DFT results

Q: What does SCAN+rVV10 give for AgCu2Al (space group #25)?
A: The calculated band gap is 0.00 eV.

Task: estimate the HSE06 result for zincblende boron phosphide (+4.5% shear deformation between [001] and [110]).
Answer: calculated band gap 1.71 eV
Experimentally, unstrained BP (zincblende, F-43m) has a band gap of 2.1 eV (300 K).

Q: What does DD-RSH-CAM give for delafossite copper(I) aluminate (space group #166)?
A: The calculated band gap is 4.40 eV.

Task: estimate the PBEsol result for VPt3 (space group #221) (+3% uniaxial deformation along [001]).
Answer: calculated band gap 0.00 eV

Task: estimate the HSE06 result for BaAuSeF (space group #129).
Answer: calculated band gap 1.34 eV

Q: What does HSE06 give for Ru3PtAl4 (space group #47) (using the Ru3NiAl4 cell parameters)?
A: The calculated band gap is 0.00 eV.

Q: What does GLLB-SC give for w-aluminum nitride (+0.75% shear deformation between [0001] and [1-100])?
A: The calculated band gap is 6.54 eV.
Experimentally, unstrained AlN (wurtzite, P63mc) has a band gap of 6.23 eV.

Q: What does rSCAN give for RbNaPtC2 (space group #156)?
A: The calculated band gap is 0.79 eV.

Q: What does DD-r2SCANH give for Rb2AgRhF6 (space group #225)?
A: The calculated band gap is 5.64 eV.

Task: estimate the r2SCAN+rVV10 result for WMoSe4 (space group #8).
Answer: calculated band gap 1.07 eV
In the lab, Mo0.5W0.5Se2 (monolayer, P63/mmc) shows an optical gap of 1.65 eV (monolayer, 12 K, photoluminescence).

Task: estimate the PBEsol result for InAl3N4 (space group #156).
Answer: calculated band gap 1.38 eV

Task: estimate the HSE06 result for CaYTiPt2 (space group I-4m2) (on the lattice of CaScTiPt2).
Answer: calculated band gap 0.00 eV

Q: What does HSE06 give for TiSi2C3 (space group #156)?
A: The calculated band gap is 1.57 eV.

Task: estimate the HSE06 result for Sc2InN3 (space group #71) (+1% uniaxial deformation along [100]).
Answer: calculated band gap 2.26 eV

Q: What does HSE06 give for LaPrSc2Pt4Zn2 (space group #21)?
A: The calculated band gap is 0.00 eV.

Q: What does PBEsol give for TiRh2In (space group #123)?
A: The calculated band gap is 0.00 eV.

Task: estimate the PBEsol result for Zn5S4Te (space group #44).
Answer: calculated band gap 0.98 eV

Q: What does r2SCAN+rVV10 give for B5N2P2As (space group I-4m2) (at 2.5 GPa)?
A: The calculated band gap is 0.41 eV.

Task: estimate the LDA result for ScZr3O (space group Pm-3m).
Answer: calculated band gap 0.00 eV

Q: What does vdW-DF3-opt2 give for HfZrMoGa (space group P4mm)?
A: The calculated band gap is 0.00 eV.

Q: What does vdW-DF-C09 give for GaAl3N4 (space group #160) (external pressure of 12 GPa)?
A: The calculated band gap is 2.89 eV.
In the lab, Al0.75Ga0.25N (alloy, wurtzite, P63mc) shows a band gap of 5.25 eV (film, 300 K, deep-UV photoluminescence).

Task: estimate the HSE06 result for Mg2PtO4 (space group #74).
Answer: calculated band gap 2.90 eV

Q: What does HSE06 give for GeSe2 (space group R-3m) (on the lattice of PtSe2)?
A: The calculated band gap is 0.00 eV.
When unstrained GeSe2 (amorphous) is measured, the optical gap is 2.2 eV (optical absorption).

Task: estimate the PBEsol result for TiAg2Al3 (space group #6).
Answer: calculated band gap 0.00 eV

Task: estimate the HSE06 result for AuCuCoSn (space group #156) (external pressure of 10 GPa).
Answer: calculated band gap 0.00 eV

Q: What does HSEsol give for NaLi2Se9 (space group Imm2)?
A: The calculated band gap is 0.00 eV.

Task: estimate the r2SCAN result for YLuNbAsO8 (space group #119).
Answer: calculated band gap 4.70 eV

Q: What does PBEsol give for BaAg2P4 (space group #70)?
A: The calculated band gap is 0.00 eV.

Q: What does HSE06 give for In4N2PAs (space group #82)?
A: The calculated band gap is 0.38 eV.

Task: estimate the AM05 result for Cu2Sb-type manganese aluminum germanide (+2% uniaxial deformation along [001]).
Answer: calculated band gap 0.00 eV
In the lab, unstrained MnAlGe (P4/nmm) shows a band gap of 0 eV (metallic, no gap).

Task: estimate the HSE06 result for B19 CdAu (space group #51).
Answer: calculated band gap 0.00 eV

Task: estimate the HSE06 result for ZrHfPt (space group #129) (using the ZrTiPt cell parameters).
Answer: calculated band gap 0.00 eV